Experiment gives undoped Sr2SnO4 (Cmce) an optical gap of 4.6 eV (roughly, at an unstated temperature, by optical absorption).
Q: What does r2SCAN+D3(BJ) give for Na replacing Sr in Sr2SnO4 (distrontium stannate) [Cmce, #64] (1 out of 8)?
A: The theoretical widest gap near the Fermi level is 3.607 eV and the theoretical gap between filled and empty levels is 0.000 eV.

Task: estimate the HSE06 hybrid DFT result for the (010) surface plane of TlCsF2 [C2/m, #12] (8.3 Å slab).
Answer: theoretical smallest direct gap 4.957 eV

Q: What does MS-PBEl give for the (100) surface of In3GaP4 [I-42m] (8.7 Å film)?
A: The electron affinity is 4.0 eV.

Task: estimate the M06 result for Ag3NO3Se [R3c].
Answer: theoretical widest gap near the Fermi level 2.704 eV and theoretical gap between filled and empty levels 2.704 eV

Task: estimate the vdW-DF-cx result for Sb replacing Te (site 1 of 3) in CdMgSTe [P3m1, #156] (1 out of 12) (remark: doubtful: the moment doesn't fit the electron count, so bands are partly filled on this k-mesh).
Answer: net spin moment of the cell 0.556 μB and largest spin moment on one atom 0.118 μB

Q: What does GGA-PBEsol give for a neutral Ir-on-Ti antisite in Ti3Ir2Zn3 [P-62m] (24-atom cell, from the pure elements)?
A: The formation energy is 1.0 eV.

Q: What does GGA-PBEsol give for the (100) surface plane of SnLa2O5 [Pbam, #55] (9.8 Å slab)?
A: The surface energy is 0.8 J/m².

Task: estimate the GGA-PBEsol result for Hf replacing Ca in Au2Mg2Ca [I4/mmm, #139] (1 out of 5).
Answer: substitution energy 1.7 eV